Crystal  Symmetry  System  Theory  Remark  Result  expt.
Ag4Cu3(001) surface  C2/m  film thickness 7.5 Å  vdW-DF-cx  doubtful: it includes the strain energy of another functional's geometry  surface energy σ 1.40 J/m2  -
TiO2-II  Pbcn  (110) surface, 3.5 Å film  DFT-r2SCAN  -  ionization potential (IP) 7.98 eV  TiO2 (P42/mnm): ionisation energy = 8.2 eV ((110) face)